Computed values

Pt2Si (I4/mmm), at 10 GPa
functional: PBE
atomic volume: 15.1 Å3/atom
lab value: Pt2Si (I4/mmm) at ambient pressure: volume = 15.49 Å³/atom (diffraction)

TaVO5 (P2/m)
functional: r²SCAN
atomic volume: 12.6 Å3/atom
lab value: TaVO5 (Pnma): volume = 16.19 Å³/atom (diffraction)

YGaAl₂O₆ (#146)
functional: PBE
atomic volume: 10.3 Å3/atom

rhombohedral perovskite BiAlO₃
functional: SevenNet-0 (machine-learned potential)
atomic volume: 11.3 Å3/atom

Fe₃PtB₂ (#42)
functional: PET-OMat-S (machine-learned potential)
atomic volume: 10.0 Å3/atom

Cd2BiPTe6 (P31m)
functional: MACE-MPA-0 (machine-learned potential)
atomic volume: 32.0 Å3/atom

LaMnZn₂ (#123), magnetic moments reversed on every other (100) plane
functional: PBEsol
atomic volume: 18.4 Å3/atom

zincblende CuCl, [110] axis strained uniaxially by +1.5%
functional: PBE
atomic volume: 20.0 Å3/atom
lab value: unstrained CuCl (F-43m): volume = 19.90 Å³/atom (diffraction)